{"formula": "InCu", "sg": "Pm-3m", "xc": "r²SCAN", "volume [Å³/atom]": 17.0}
{"formula": "Bi4In3Eu3", "sg": "I-43d", "xc": "PBE+U", "magnetic moment [μB/atom]": 2.17}
{"formula": "Ga3P2Sb", "sg": "P3m1", "xc": "PBE+D3(BJ)", "formation energy [eV/atom]": -0.23}
{"formula": "hexagonal Pd2Ge", "case": "biaxial ε∥ = +1.5%, (10-10) plane", "xc": "WC", "density of states within about 0.2 eV of the Fermi level [states/eV per atom]": 0.240}
{"formula": "zinc-blende FeN", "case": "biaxial ε∥ = +1%, (001) plane", "measured": "unstrained FeN (F-43m): volume 9.99 Å³/atom (diffraction)", "xc": "r²SCAN", "volume [Å³/atom]": 9.4}
{"formula": "Co7Mo3Nb3", "sg": "R3m", "case": "uniaxial [0001] strain of -1%", "xc": "DFT-LDA", "volume [Å³/atom]": 12.4}
{"formula": "ordered W0.5Mo0.5S2", "case": "free-standing 2D crystal", "xc": "GGA-PBE", "electron effective mass [m_e]": 0.40}
{"formula": "ZrZn4P2As2", "sg": "P4/mmm", "xc": "GGA-PBE", "density of states within about 0.2 eV of the Fermi level [states/eV per atom]": 0.170}
{"formula": "GeSiS2Se2", "sg": "P1", "case": "P1 atomic arrangement with 58% mixed pairs", "xc": "PBE+D3", "electron effective mass [m_e]": 0.81}
{"formula": "ordered Mg0.5Zn0.5F2", "sg": "Cmmm", "case": "uniaxial [010] strain of -0.8%", "xc": "DFT-LDA", "remark": "without LO-TO splitting", "highest zone-center phonon [cm-1]": 539}
{"formula": "HgCdSeTe", "sg": "R3m", "case": "biaxial ε∥ = +3%, (0001) plane", "xc": "HSE06+D3(BJ)", "theoretical band gap [eV]": 0.33}
{"formula": "InGaAsSb", "sg": "R3m", "xc": "GGA-PBEsol", "density of states within about 0.2 eV of the Fermi level [states/eV per atom]": 0.110}
{"formula": "Ag6Au5Sb3", "sg": "P3m1", "xc": "GGA-PBE", "remark": "doubtful: it includes the strain energy of another functional's geometry", "formation energy [eV/atom]": 0.18}
{"formula": "Co3MnRb4F12", "sg": "Cmmm", "xc": "r²SCAN", "magnetic moment [μB/atom]": 0.10}
{"formula": "Al3B3N5As", "sg": "P3m1", "xc": "HSE", "remark": "doubtful: the cells may differ in a second way, such as a distortion that only some of them made, so their differences needn't come from the stated change", "theoretical band gap [eV]": 0.00}
{"formula": "novgorodovaite (CaCH2O3Cl)", "case": "biaxial ε∥ = -2%, (001) plane", "xc": "r²SCAN", "energy relative to the unstrained cell [meV/atom]": 5.225, "mean in-plane stress, positive in tension [GPa]": -3.288}
{"formula": "Al6CoRhRu4", "sg": "P4mm", "xc": "GGA-PBEsol", "density of states within about 0.4 eV of the Fermi level [states/eV per atom]": 0.552}
{"formula": "Fe2MnSi", "sg": "R-3m", "case": "biaxial ε∥ = -0.75%, (11-20) plane", "xc": "GGA-PBE", "remark": "doubtful", "density of states within about 0.4 eV of the Fermi level [states/eV per atom]": 0.733, "largest spin moment on one atom [μB]": 2.533, "energy relative to the unstrained cell [meV/atom]": 1.875, "mean in-plane stress, positive in tension [GPa]": -3.621}
{"formula": "SnRuPb2O6", "sg": "P4/mmm", "xc": "GGA-PBEsol", "formation energy [eV/atom]": -1.21}
{"formula": "Mo2Pt2Se5Te3", "sg": "P3m1", "xc": "PBE+D3(BJ)", "formation energy [eV/atom]": -0.22}
{"formula": "AlGa5P4As2", "sg": "P3m1", "case": "uniaxial [11-20] strain of -0.8%", "xc": "GFN1-xTB (tight binding)", "volume [Å³/atom]": 23.8}
{"formula": "ZrSiGeO6", "sg": "P2", "xc": "MACE-MPA-0 (machine-learned potential)", "volume [Å³/atom]": 18.7}
{"formula": "Pt3GeSi", "sg": "Cmcm", "case": "biaxial ε∥ = -3%, (001) plane", "xc": "r²SCAN+rVV10", "remark": "doubtful", "density of states within about 0.2 eV of the Fermi level [states/eV per atom]": 0.295}
{"formula": "rock-salt ZrN", "sg": "Fm-3m", "case": "ε = +2.25% along [001], all other strain components zero", "xc": "rev-vdW-DF2", "remark": "without LO-TO splitting", "highest zone-center phonon [cm-1]": 490}
{"formula": "InSbSe2", "sg": "I4/mcm", "xc": "PET-OMAD-S (machine-learned potential)", "remark": "without LO-TO splitting", "highest zone-center phonon [cm-1]": 158}
{"formula": "Pb4C3Ge", "sg": "P3m1", "xc": "r²SCAN+rVV10", "remark": "doubtful: it includes the strain energy of another functional's geometry", "formation energy [eV/atom]": 1.24}
{"formula": "ordered GaP0.2As0.8", "sg": "R3m", "measured": "GaP0.2As0.8 (alloy, F-43m): band gap 1.67 eV (polycrystal, 1e+17 carriers per cm³, 300 K, direct, electroreflectance)", "xc": "HSE", "theoretical smallest direct gap [eV]": 1.593}
{"formula": "ordered Ni2Ge0.5Si0.5", "sg": "P-6m2", "case": "P = 12 GPa", "xc": "PW91", "density of states within about 0.2 eV of the Fermi level [states/eV per atom]": 0.560}
{"formula": "Nb4Zr2C3N3", "sg": "P3m1", "case": "biaxial ε∥ = +2.4%, (10-10) plane", "xc": "WC", "density of states within about 0.4 eV of the Fermi level [states/eV per atom]": 0.326}
{"formula": "Ta2LuYO8", "sg": "C2", "case": "ε = +3% along [010], all other strain components zero", "xc": "GGA-PBEsol", "hole mass (harmonic mean over directions) [m_e]": 1.837, "energy relative to the unstrained cell [meV/atom]": 7.195, "uniaxial stress, positive in tension [GPa]": 6.609}
{"formula": "Pb2Si4As3P3", "case": "free-standing 2D crystal", "xc": "GGA-PBE", "theoretical smallest direct gap [eV]": 1.179}
{"formula": "Sn2PbBaO6", "sg": "Pmm2", "case": "P = 4 GPa", "xc": "GGA-PBE", "longest distance from Sn to its first shell of neighbours [Å]": 2.095, "change in volume [%]": -2.959}